{"formula": "Be₂SSe", "sg": "I4̄2d, #122", "case": "+0.8% uniaxial strain parallel to [100]", "xc": "HSE06", "calculated minimum direct energy gap [eV]": 3.683}
{"formula": "InGa3P4", "sg": "P-43m", "case": "on the lattice of InGa3As4", "xc": "r2SCAN", "calculated minimum direct energy gap [eV]": 0.925}
{"formula": "Mg₂Be₂STe₃", "sg": "P4̄m2, #115", "xc": "HSE06", "calculated minimum direct energy gap [eV]": 2.694}
{"formula": "InBiSe₃", "sg": "R3m, #160", "xc": "LDA", "calculated minimum direct energy gap [eV]": 0.836}
{"formula": "SrBa₂O₃", "sg": "Cmcm, #63", "case": "1.5 GPa", "xc": "DD-RSH-CAM", "calculated minimum direct energy gap [eV]": 5.375}
{"formula": "K2PbSTe", "sg": "P21/m", "xc": "HSE06", "calculated minimum direct energy gap [eV]": 1.912}
{"formula": "magnesium metagermanate ilmenite", "xc": "rev-vdW-DF2", "calculated minimum direct energy gap [eV]": 4.347, "experimental value": "MgGeO3 (Pbca): optical gap = 5.68 eV (polycrystal, 295 K, diffuse reflectance)"}
{"formula": "silicon carbide", "sg": "Pnnm, #58", "case": "3 GPa", "xc": "LDA", "calculated minimum direct energy gap [eV]": 1.706, "experimental value": "SiC (cubic, F-43m) at ambient pressure: smallest direct gap = 6.0 eV (300 K)"}
{"formula": "InAg₂BS₄", "sg": "I4̄, #82", "case": "(001) biaxial strain, ε = +2%", "xc": "GW (G0W0 from HSE06)", "calculated minimum direct energy gap [eV]": 2.651}
{"formula": "LiScC", "sg": "F-43m", "case": "+2% uniaxial strain along [111]", "xc": "HSE06", "calculated minimum direct energy gap [eV]": 1.678}
{"formula": "PbFBr", "sg": "P4/nmm, #129", "case": "fixed PbFCl cell", "xc": "HSE06", "calculated minimum direct energy gap [eV]": 3.527}
{"formula": "WV₂O₈", "sg": "Cm, #8", "xc": "LAK", "calculated minimum direct energy gap [eV]": 2.136}
{"formula": "Ga₂Sc₃N₅", "sg": "R3̄m, #166", "case": "fixed Sc₃In₂N₅ cell", "xc": "r2SCAN", "calculated minimum direct energy gap [eV]": 2.026}
{"formula": "Fr2RbBiH2F4", "sg": "I4/mmm", "xc": "r2SCAN+D3(BJ)", "calculated minimum direct energy gap [eV]": 2.818}
{"formula": "Cd₃BeTe₄", "sg": "P3m1, #156", "xc": "HSE06", "calculated minimum direct energy gap [eV]": 1.824}
{"formula": "MgZn4Se5", "sg": "I-4m2", "case": "-3% biaxial strain in the (001) plane", "xc": "HSE06", "calculated minimum direct energy gap [eV]": 2.632}
{"formula": "Ta₂ScLaO₈", "sg": "C2, #5", "xc": "optB88-vdW", "calculated minimum direct energy gap [eV]": 3.777}
{"formula": "3R-MoSSe", "sg": "R3m, #160", "case": "under biaxial strain of +1.5% in the (0001) plane, other dimensions fixed", "xc": "LDA", "calculated minimum direct energy gap [eV]": 1.418}
{"formula": "Mg₄KSb₃", "sg": "R3̄m, #166", "case": "(0001) biaxial strain, ε = +3%", "xc": "evGW0@r2SCAN", "calculated minimum direct energy gap [eV]": 1.476}
{"formula": "CuAl3As2Se2", "sg": "P-4m2", "case": "on the lattice of CuAl3As2Te2", "xc": "HSE06", "calculated minimum direct energy gap [eV]": 1.488}
{"formula": "LiAgB2Te4", "sg": "I-4", "xc": "HSE06", "calculated minimum direct energy gap [eV]": 2.074}
{"formula": "CaMg2Se3", "sg": "P-3m1", "xc": "r2SCAN", "calculated minimum direct energy gap [eV]": 3.272}
{"formula": "CdPbSSe", "sg": "P3m1, #156", "case": "fixed PbHgSSe cell", "xc": "HSEsol", "calculated minimum direct energy gap [eV]": 2.017}
{"formula": "ZnCaOTe", "sg": "P6₃mc, #186", "xc": "DD-PBE0+SOC", "calculated minimum direct energy gap [eV]": 2.320}